At the PBEsol level, AgO3Se (No. 11) ((001) plane strained biaxially by +4.5%, remaining dimensions unchanged) (remark: without LO-TO splitting) shows an ω_max(Γ) of 793 cm^-1.
According to PET-OMat-S (machine-learned potential), LaNiBi (F-43m) (+1.2% shear strain between [001] and [110]) (remark: without LO-TO splitting) has an ω_max(Γ) of 132 cm^-1.
According to HSE06, AlCoSi (No. 11) (at p = 3 GPa) (remark: without LO-TO splitting) has an ω_max(Γ) of 476 cm^-1.
According to r2SCAN, Ga2MgTi (No. 123) (uniaxially strained by +0.8% along [001]) (remark: without LO-TO splitting) has an ω_max(Γ) of 328 cm^-1.
At the r2SCAN+D3(BJ) level, CdI6Sr2 (No. 162) (at p = 1.5 GPa) (remark: without LO-TO splitting) shows an ω_max(Γ) of 152 cm^-1.
At the rVV10 level, CdPbSeTe (P3m1) (at 1.5 GPa) (remark: without LO-TO splitting) shows an ω_max(Γ) of 164 cm^-1.
At the PET-OMat-S (machine-learned potential) level, orthorhombic copper germanium selenide (No. 44) (-1% biaxial strain parallel to (010)) (remark: without LO-TO splitting) shows an ω_max(Γ) of 253 cm^-1.
According to PBEsol, antifluorite magnesium silicide (uniaxially strained by -1.2% along [001]) (remark: without LO-TO splitting) has an ω_max(Γ) of 286 cm^-1. When unstrained Mg2Si (Fm-3m) is measured, the highest zone-centre phonon is 266.9 cm⁻¹ (300 K, infrared-active TO mode).
According to HSE06, BaSrPdGa (R3m) (at 6 GPa) (remark: without LO-TO splitting) has an ω_max(Γ) of 160 cm^-1.
According to rVV10, β-zirconium nitride bromide (remark: without LO-TO splitting) has an ω_max(Γ) of 575 cm^-1.
At the HISS level, Nb2C (P-3m1) (+2.4% biaxial strain in the (10-10) plane) (remark: without LO-TO splitting) shows an ω_max(Γ) of 668 cm^-1.
At the SevenNet-0 (machine-learned potential) level, NiPb2Pt (No. 164) (remark: without LO-TO splitting) shows an ω_max(Γ) of 156 cm^-1.